DFT results

- ZnCuSr2O4 (P4/mmm), +2% (001) biaxial strain: r²SCAN+D4 atomic volume 16.2 Å³/atom
- rocksalt aluminum nitride, uniaxially strained by -0.8% along [111]: PBE0 calculated minimum direct band gap 8.052 eV [experiment: AlN (F-43m): smallest direct gap 5.93 eV (film, spectroscopic ellipsometry)]
- Y2La3Mg (P4/mmm), uniaxially strained by +1.5% along [110]: r2SCAN meta-GGA (remark: doubtful: it relaxed to a cell whose proportions differ from the given one's by over 8%) lowest q = 0 optical phonon frequency ν_opt (minus sign if imaginary) 46.87 cm^-1
- Cs2MgH4 (I4/mmm), -1.6% uniaxial strain along [100]: DFT (PBEsol) (remark: without LO-TO splitting) highest optical phonon frequency at Γ 1027 cm^-1
- Mo2Ti3 (R-3m), +1% (0001) biaxial strain: r2SCAN meta-GGA lowest q = 0 optical phonon frequency ν_opt (minus sign if imaginary) 149.3 cm^-1
- MnCo2Al3 (P4/mmm): DFT (PBEsol) shear sound speed (polycrystalline) 4.249 km s⁻¹, ΘD (elastic) 618.9 K
- Al2GaAs3 (R3): PET-OMAD-S (machine-learned potential) C44 29.35 GPa, Poisson's ratio (Hill) 0.281, Vickers hardness (empirical model) 5.332 GPa, longitudinal acoustic velocity (polycrystalline average) 5.243 km s⁻¹, shear sound speed (polycrystalline) 2.893 km s⁻¹, ΘD (elastic) 338.2 K
- CoMg2Sr3O6 (C2): rigid-ion Morse (force field) atomic volume 15.7 Å³/atom
- Ge3C (R-3m): GFN1-xTB (tight binding) (remark: without LO-TO splitting) highest optical phonon frequency at Γ 922 cm^-1
- Zr2HfC3 (P3m1), -1.6% (0001) biaxial strain: HSE06 hybrid DFT lowest q = 0 optical phonon frequency ν_opt (minus sign if imaginary) 66.63 cm^-1
- KNaF2 (R-3m): rSCAN (remark: doubtful: it includes the strain energy of another functional's geometry) heat of formation -2.89 eV atom⁻¹
- Na3Mg2BiO6 (C2/m): MACE-MPA-0 (machine-learned potential) lowest q = 0 optical phonon frequency ν_opt (minus sign if imaginary) 134.9 cm^-1